At the PBE level, Ge11Si [Cm, No. 8] shows a calculated min. direct gap of 0.235 eV.

According to HSE06@PBE, Li2PNO2 [Cmc21] (+3% biaxial strain in the (010) plane, other dimensions held) has a calculated min. direct gap of 6.987 eV.

According to GW (G₀W₀@PBE), c-O2Zr has a calculated min. direct gap of 5.187 eV. In the lab, O2Zr (monoclinic, P21/c) shows a smallest direct gap of 5.3 eV (electron energy loss spectroscopy).

According to HSE06@PBE, hafnium selenide (HfSe2) [P4_2/nmc, No. 137] has a calculated min. direct gap of 1.056 eV. In experiments on HfSe2 (1T, P-3m1), the smallest direct gap is 2.02 eV (reflectivity).